trigonal In4Al2P5As in P3m1 (+1.6% (0001) biaxial strain) was studied in PET-OMAD-S (machine-learned potential), where its volume equals 24.6 Å³/atom.
hexagonal Ti3C2As in P63/mmc (-3% (10-10) biaxial strain) was studied in PBEsol, where its volume equals 11.5 Å³/atom.
trigonal Ge3Pb4C5 in P3m1 was studied in PET-OMat-S (machine-learned potential), where its volume equals 18.3 Å³/atom.
Within rev-vdW-DF2, rock-salt hafnium mononitride in Fm-3m is found to have a volume of 11.4 Å³/atom. As measured, it has a volume of 11.53 Å³/atom (diffraction).
Within PBEsol, ZrGaCd2 in I4/mmm is found to have a volume of 19.4 Å³/atom.
cubic lanthanum disilicate in Fd-3m was studied in MACE-MPA-0 (machine-learned potential), where its volume equals 11.5 Å³/atom. When La2Si2O7 (P-1) is measured, the volume is 13.17 Å³/atom (diffraction).
Within PBEsol, LiIn2GaI4 in P2/m is found to have a volume of 34.3 Å³/atom.
Within EAM (force field), Ta3Co3Cu4 in P3m1 is found to have a volume of 13.3 Å³/atom.
tetragonal ordered Hg0.6Zn0.4S in I-4m2 (uniaxial [001] strain of +0.5%) was studied in Stillinger-Weber (force field), where its volume equals 22.9 Å³/atom.
ZrPo in P63/mmc (+1.5% uniaxial strain along [1-100]) was studied in PBEsol+SOC, where its volume equals 25.3 Å³/atom. Experimentally, unstrained ZrPo (P63/mmc) has a volume of 24.30 Å³/atom (diffraction).
cubic SrCu4Sn in F-43m was studied in PET-OMAD-S (machine-learned potential), where its volume equals 16.2 Å³/atom.
Within PET-OMat-S (machine-learned potential), Co2HfSi2 in I4/mmm (+3% uniaxial strain along [110]) is found to have a volume of 13.6 Å³/atom.
α-PbO2-type germania was studied in PET-OMAD-S (machine-learned potential), where its volume equals 9.2 Å³/atom. In the lab, GeO2 (P42/mnm) shows a volume of 9.26 Å³/atom (diffraction).
orthorhombic selenium in Cmme (at 6 gigapascals) was studied in optB88-vdW, where its volume equals 22.1 Å³/atom. Experiment gives Se (P21/c) at ambient pressure a volume of 30.13 Å³/atom (diffraction).
monoclinic BaBiO3 in C2/m (+4.5% uniaxial strain along [001]) was studied in r²SCAN, where its volume equals 16.9 Å³/atom. When unstrained BaBiO3 (C2/m) is measured, the volume is 16.35 Å³/atom (diffraction).
Within PBEsol, trigonal TaNb2MoCo8 in P3m1 (at 5 gigapascals) is found to have a volume of 11.9 Å³/atom.
Within PBEsol, orthorhombic Mg4La4BiP3O2 in Amm2 is found to have a volume of 20.2 Å³/atom.
PtNb2Se6 in C2/m was studied in r²SCAN+D3(BJ), where its volume equals 22.0 Å³/atom.
Ag10Au2AlIn3 in Pmmm was studied in MACE-MPA-0 (machine-learned potential), where its volume equals 18.5 Å³/atom.
Within PBEsol, monoclinic InCuO in P21/m (at 4.5 gigapascals) is found to have a volume of 15.4 Å³/atom.
Within r²SCANh, trigonal In5GaP5As in P3m1 is found to have a volume of 25.0 Å³/atom.
tetragonal Zr5PtFe4 in P4/mmm (NM calculation) was studied in PBEsol, where its volume equals 15.8 Å³/atom.
Within PBEsol, orthorhombic tungsten disilicide in Pnma (+1.6% (001) biaxial strain) is found to have a volume of 14.4 Å³/atom. Measurements on unstrained WSi2 (I4/mmm) find a volume of 13.48 Å³/atom (diffraction).
RuCo3GeSi3 in R3 (-2% biaxial strain in the (0001) plane) was studied in PET-OMat-S (machine-learned potential), where its volume equals 11.6 Å³/atom.